Simulation summary

Ca3Ni2Ga9 (Immm) by r2SCAN+rVV10 -> V/N 17.4 Å^3/atom
Cs4VCl6 (R-3c) by r2SCAN+rVV10 -> V/N 34.0 Å^3/atom
CaFe6Al6 (Immm) by r2SCAN -> largest local moment 2.31 Bohr magnetons, spontaneous magnetization 0.75 T, absolute spin polarisation at the Fermi level 8 %, E(lowest non-FM order) − E(FM) 11 meV per magnetic atom
PdAl2 (Fm-3m) by r2SCAN -> density 5.18 g/cm^3, E_hull (compound itself excluded from the hull) 39 meV atom⁻¹, E_coh 4.39 eV per atom, density of states at the Fermi level 0.37 per eV per atom
(110)-oriented SnGe2O6 surface (C2/c), slab: large by the study of adsorption in HSE06 (starting from r2SCAN's structures) -> adsorption energy E_ads of CO calculated with the HSE06 hybrid functional -1.13 eV
PtZr8Ge7O32 (C2) by r2SCAN -> magnetic moment 0.00 μB/atom
Ga2BiSb (I-42d) by r2SCAN+rVV10 -> E_f -0.10 eV per atom
Ba7SrAs16S32 (P1) by HSEsol -> V/N 26.2 Å^3/atom
(10-11)-oriented Hf3OsCu2 surface (P-3m1) by r2SCAN -> surface energy 2.10 J/m^2
monoclinic disilver telluride by r2SCAN+rVV10 -> bulk modulus B 66 GPa; vs lab value: bulk modulus 66.48 GPa (monoclinic beta-Ag2Te, powder, 300 K, high-pressure XRD)
pyrite-type magnesium ditelluride (Pa-3) by r2SCAN+rVV10 -> V/N 29.2 Å^3/atom; vs lab value: volume 28.89 Å³/atom (diffraction)
Ca2RhZn3 (R-3m) by r2SCAN -> bulk modulus B 74 GPa
Er3Ni6Si2 (Im-3m) by r2SCAN -> V/N 14.7 Å^3/atom
MgCd3Te4 (Amm2), point defect Cd_i by r2SCAN+rVV10 -> single-atom cadmium binding energy in the host -1.92 eV, V(host + one Cd atom) − V(host) 24.9 Å³, difference in total cell magnetic moment (with minus without one interstitial Cd atom) 0.00 Bohr magnetons
MnCo3Ge2 (P-3m1) by r2SCAN -> E_f -0.17 eV per atom
SrHfGeO5 (C2/c), (100) surface by r2SCAN -> surface energy 0.78 J/m^2
indium monobismuthide (P4/nmm) by r2SCAN+rVV10 -> exfoliation energy 33.3 meV/Å^2, exfoliation energy excluding the vdW contribution 16.76 meV/Å^2
(103)-oriented Ac3P2S surface (Immm) by PBEsol -> work function φ 2.63 eV
zinc-blende SnGe by r2SCAN -> density 5.52 g/cm^3, E_hull (compound itself excluded from the hull) 30 meV atom⁻¹, E_coh 3.54 eV per atom, density of states at the Fermi level 0.00 per eV per atom
Zr2TaC3 (I4/mmm), point defect F_i by r2SCAN -> difference in total cell magnetic moment (with minus without one interstitial F atom) 0.00 Bohr magnetons
α-dimanganese silicate by r2SCAN+U -> fully quasiharmonic direction-averaged coefficient of linear thermal expansion at 300 K (r²SCAN+U) 9.0 ppm/K, proportion of the positive part of the thermal expansion coefficient α at 300 K cancelled by phonons with Grüneisen parameter γ < 0, from r2SCAN with a Hubbard U correction 0.00 %
Ni5Si2 (P4/mmm), (211) surface, no spin by r2SCAN -> work function φ 4.76 eV
Nb2MoRu (Fm-3m) by r2SCAN -> shear modulus of elasticity 108 GPa, Young modulus 282 GPa
Pd4Ge (Cmmm) by r2SCAN -> bulk modulus B 164 GPa